{"compound": "tetragonal Mg5CdPt4Au2", "space_group": "I4/mmm, no. 139", "system": "at 10 gigapascals", "method": "r2SCAN+rVV10", "volume [Å³/atom]": 15.1}
{"compound": "rhombohedral In2Ga2PSb3", "space_group": "R3m, no. 160", "method": "MACE-MPA-0 (machine-learned potential)", "volume [Å³/atom]": 30.4}
{"compound": "cubic LiMgZrAu", "space_group": "F-43m, no. 216", "method": "GGA-PBEsol", "volume [Å³/atom]": 17.5}
{"compound": "hexagonal HfCuNiAl", "space_group": "P63mc, no. 186", "method": "AM05", "volume [Å³/atom]": 14.4}
{"compound": "orthorhombic Al3PAsSb", "space_group": "C2221, no. 20", "system": "at 1.5 gigapascals", "method": "BEEF-vdW", "volume [Å³/atom]": 24.1}
{"compound": "rhombohedral Mn", "space_group": "R-3m, no. 166", "system": "at 15 gigapascals", "measured": "Mn (I-43m) at ambient pressure: volume 12.20 Å³/atom (diffraction)", "method": "r²SCAN", "volume [Å³/atom]": 10.0}
{"compound": "monoclinic AuGeAs2", "space_group": "C2/m, no. 12", "system": "+0.75% equibiaxial strain in (010)", "method": "r²SCAN", "volume [Å³/atom]": 20.4}
{"compound": "orthorhombic CaS3", "space_group": "Aea2, no. 41", "method": "vdW-DF3-opt2", "volume [Å³/atom]": 21.6}